trigonal Al$_{2}$Hg$_{2}$MgBa (P$\bar{3}$m1, trigonal) | BEEF-vdW (remark: without LO-TO splitting) | top zone-centre optical mode: 228 cm^-1
2H-Si, strained +1.5% in shear between [1$\bar{1}$00] and [0001] | PET-MAD-S 1.6 (machine-learned potential) (remark: without LO-TO splitting) | top zone-centre optical mode: 509 cm^-1; vs observed: unstrained Si (4-layer polytype, P63/mmc): highest zone-centre phonon = 516 cm⁻¹ (powder, Raman at room temperature)
Ba2Fe2Rh2SbAs3 (C2) | PBEsol (remark: without LO-TO splitting) | top zone-centre optical mode: 288 cm^-1
rhombohedral Ga$_{4}$InP$_{2}$Sb$_{3}$ (R3m, rhombohedral), under 4 GPa pressure | PET-MAD-S 1.6 (machine-learned potential) (remark: without LO-TO splitting) | top zone-centre optical mode: 381 cm^-1
monoclinic Pb$_{6}$S$_{5}$ (C2/m, monoclinic), (001) plane strained biaxially by -1% | PET-OMAD-S (machine-learned potential) (remark: without LO-TO splitting) | top zone-centre optical mode: 229 cm^-1
rhombohedral BiLu$_{2}$SbO$_{6}$ (R3, rhombohedral), (0001) plane strained biaxially by +1% | PBEsol (remark: without LO-TO splitting) | top zone-centre optical mode: 643 cm^-1
tetragonal AuPdZr$_{4}$ (P4/mmm, tetragonal) | BEEF-vdW (remark: without LO-TO splitting) | top zone-centre optical mode: 215 cm^-1
chalcopyrite MgSiP$_{2}$, under 0.5 GPa pressure | r2SCAN (remark: without LO-TO splitting) | top zone-centre optical mode: 485 cm^-1